{"formula": "K3OsNb2O9", "sg": "No. 63", "xc": "r2SCAN meta-GGA", "magnetization allowing for noncollinear spins [T]": 0.00, "net magnetic moment per magnetic atom with unconstrained spin directions [Bohr magnetons]": 0.00}
{"formula": "ZrTa2C2", "sg": "R-3m", "xc": "r2SCAN meta-GGA", "magnetization M [μ_B/atom]": 0.00}
{"formula": "IrMo3Te5", "sg": "P-1", "xc": "r2SCAN+rVV10", "ΔHf [eV per atom]": -0.27}
{"formula": "SbS2F6", "sg": "P21/c", "xc": "HSE06 hybrid DFT", "calculated band-gap energy [eV]": 3.29}
{"formula": "CsSnI3", "sg": "No. 62", "xc": "r2SCAN meta-GGA", "calculated band-gap energy [eV]": 0.88}
{"formula": "Re4Mn", "sg": "No. 166", "xc": "r2SCAN meta-GGA", "bulk modulus B0 [GPa]": 268}
{"formula": "Al2HfS5", "sg": "No. 186", "xc": "r2SCAN+rVV10", "crystal density [g/cm^3]": 3.95, "energy above the convex hull of competing phases [meV atom⁻¹]": 22, "cohesive energy of the solid [eV per atom]": 5.14}
{"formula": "CrZrSe3F", "sg": "No. 12", "xc": "r2SCAN+rVV10", "remark": "the magnetic order is undecided", "maximum on-site magnetic moment [Bohr magnetons]": 2.94, "volume magnetization μ0M [T]": 0.28, "modulus of the electron spin polarization P(EF) [%]": 95, "energy change from FM to the most stable non-FM ordering [meV per magnetic atom]": 0.0}
{"formula": "AgNbO3", "sg": "R-3", "xc": "r2SCAN meta-GGA", "crystal density [g/cm^3]": 6.12, "energy above the convex hull of competing phases [meV atom⁻¹]": 11, "cohesive energy of the solid [eV per atom]": 5.65, "experiment": "AgNbO3 (perovskite type): density = 6.782 g/cm³ (X-ray cell volume)"}
{"formula": "Zr6SnSi2", "sg": "No. 189", "xc": "r2SCAN meta-GGA", "ΔHf [eV per atom]": -0.72}
{"formula": "Mn4RhAl", "sg": "No. 38", "xc": "r2SCAN meta-GGA", "magnetization M [μ_B/atom]": 0.00}
{"formula": "Al2Ge3N4", "sg": "No. 36", "xc": "r2SCAN meta-GGA", "average volume per atom [Å^3/atom]": 13.2}
{"formula": "Cr3Mn2(107) surface", "sg": "No. 139", "xc": "r2SCAN+rVV10", "work function Φ [eV]": 4.50}
{"formula": "Nb2Mn3Si(10-12) surface", "sg": "No. 194", "xc": "r2SCAN meta-GGA", "work function Φ [eV]": 3.77}
{"formula": "BeO", "sg": "Pbca", "xc": "r2SCAN meta-GGA", "average volume per atom [Å^3/atom]": 7.1, "experiment": "BeO (P63mc): volume = 6.90 Å³/atom (diffraction)"}
{"formula": "ordered Ba0.5Sr0.5AuAs", "sg": "No. 51", "xc": "r2SCAN+rVV10", "G [GPa]": 36, "E-modulus [GPa]": 91}
{"formula": "CaYTi2O6", "sg": "No. 4", "xc": "r2SCAN+U", "calculated band-gap energy [eV]": 0.53}
{"formula": "Zr2TaFe6", "sg": "No. 164", "xc": "r2SCAN meta-GGA", "G [GPa]": 91, "E-modulus [GPa]": 228}
{"formula": "Cd4Fe6Te13", "sg": "No. 217", "xc": "r2SCAN meta-GGA", "ΔHf [eV per atom]": -0.09}
{"formula": "WMo2O7", "sg": "No. 4", "xc": "r2SCAN+rVV10", "average volume per atom [Å^3/atom]": 11.4}
{"formula": "Ca3LaMnBi5", "sg": "No. 99", "xc": "r2SCAN meta-GGA", "ΔHf [eV per atom]": -0.66}
{"formula": "K4CdSbP", "sg": "R3m", "case": "(11-20) surface", "xc": "r2SCAN meta-GGA", "surface formation energy [J/m2]": 0.29}
{"formula": "rock-salt SrSe", "sg": "No. 225", "xc": "r2SCAN meta-GGA", "crystal density [g/cm^3]": 4.48, "energy above the convex hull of competing phases [meV atom⁻¹]": -511, "cohesive energy of the solid [eV per atom]": 4.54, "experiment": "density = 4.54 g/cm³, cohesive energy = 776 kJ/mol (heats of formation)"}
{"formula": "NaFeBr4", "sg": "No. 19", "xc": "r2SCAN+U+rVV10", "ΔHf [eV per atom]": -1.02}